Simulation summary

AlGa3N4 (P3m1), -2.25% uniaxial strain along [11-20] / GW (G0W0@PBE) / theoretical smallest direct gap 3.524 eV; vs experiment: AlGa3N4 (alloy, P63mc): band gap 3.95 eV (film, 106 nm, 300 K, spectroscopic ellipsometry)
Mg4Se3Te (P3m1), -0.8% uniaxial strain along [1-100] / DFT-PBEsol / theoretical smallest direct gap 1.541 eV
BiAsSeTe2 (R3m), on the lattice of BiSbSeTe2 / PBE+D3(BJ) (remark: doubtful: the gap is so narrow that the bands may be crossed or inverted) / theoretical smallest direct gap 0.142 eV
InAlO3 (I4/mcm) / DFT-PBEsol / theoretical smallest direct gap 0.696 eV
GeCO4 (F-43m) / GW (G0W0@PBE) / theoretical smallest direct gap 5.950 eV
ScInN2 (P4/mmm) / GW (G0W0@PBE) / theoretical smallest direct gap 1.771 eV
GeSb2Te4 (GST-124), ultrathin sheet, on the lattice of SnSb2Te4 / GLLB-SC / theoretical smallest direct gap 1.264 eV
SnSi2O6 (C2) / DFT-HSE06 / theoretical smallest direct gap 5.433 eV
Ga2AlP3 (I-4m2), at 2 GPa / GW (G0W0@PBE) / theoretical smallest direct gap 2.462 eV
Mg2Zn3O5 (R3m) / MS2 / theoretical smallest direct gap 1.257 eV; vs experiment: Zn0.6Mg0.4O (alloy, wurtzite, P63mc): optical gap 4.35 eV (film, 298 K, approximate, excitonic absorption edge, barrier layers, optical transmittance)
Hf3TiS8 (P-4m2) / DFT-HSE06 / theoretical smallest direct gap 1.220 eV
Al2O3 (aluminium oxide) (R-3) / GW (G0W0@PBE) / theoretical smallest direct gap 8.508 eV; vs experiment: Al2O3 (α (corundum), R-3c): band gap 9.0 eV (approximate value)
GeSe (germanium monoselenide), ultrathin sheet / optB88-vdW / theoretical smallest direct gap 2.588 eV
Ga6AlN7 (C2/m), on the lattice of Sc6AlN7 / DFT-PBE (remark: doubtful: the gap is so narrow that the bands may be crossed or inverted) / theoretical smallest direct gap 0.523 eV
Rb2Au2I3Cl3 (Fmm2), on the lattice of Cs2Au2I3Cl3 / BLYP+D3 / theoretical smallest direct gap 0.395 eV
W2SeTe3 (P3m1), -0.8% biaxial strain in the (0001) plane / HSE06@PBE / theoretical smallest direct gap 1.497 eV
WMo3S8 (P-6m2), -2.4% biaxial strain in the (0001) plane, other dimensions held / optB88-vdW / theoretical smallest direct gap 1.681 eV
Ga4Te3S (P3m1), -2% biaxial strain in the (0001) plane / PBE0@PBE / theoretical smallest direct gap 1.656 eV
Mg3ZnCd2S3Se3 (Cm) / HSE06@PBE / theoretical smallest direct gap 2.653 eV
GeSiO4 (C2), at 6 GPa / GW (G0W0@PBEsol) / theoretical smallest direct gap 7.264 eV
K2NiF4-type distrontium stannate (I4/mmm) / r²SCAN+D3(BJ) / theoretical smallest direct gap 3.974 eV; vs experiment: Sr2SnO4 (Cmce): optical gap 4.6 eV (roughly, at an unstated temperature, by optical absorption)
CsLaAu4O8 (I-4) / PBEsol+D3(BJ) / theoretical smallest direct gap 1.516 eV
1T-HfS2 (P-3m1) / DFT-HSE06 / theoretical smallest direct gap 2.694 eV
zircon-type lutetium orthophosphate (I41/amd) / AM05 / theoretical smallest direct gap 6.073 eV; vs experiment: band gap 8.27 eV (approximate value)
MgSnO2 (P21/m) / HSE06@PBE / theoretical smallest direct gap 3.284 eV
In4Ga3PAs6 (R3m), -1.5% uniaxial strain along [0001], other dimensions held / DFT-r2SCAN / theoretical smallest direct gap 0.341 eV
Ti5S2Se8 (P-3m1), on the lattice of Hf5S2Se8 / optB88-vdW (remark: doubtful: the gap is so narrow that the bands may be crossed or inverted) / theoretical smallest direct gap 0.099 eV
Cd3HgS4 (P3m1), +1% uniaxial strain along [11-20] / TPSS / theoretical smallest direct gap 0.691 eV
LiGaSSe (P-3m1), on the lattice of InGaSSe / PBE+D3(BJ) (remark: doubtful: the gap is so narrow that the bands may be crossed or inverted) / theoretical smallest direct gap 0.155 eV
GeSi3O8 (Fmm2) / DFT-PBEsol / theoretical smallest direct gap 4.796 eV
CdZnTe2 (P3m1) / DFT (LDA) / theoretical smallest direct gap 0.682 eV
Ag2Nb8O21 (C2/m) / HSE06@PBE / theoretical smallest direct gap 3.756 eV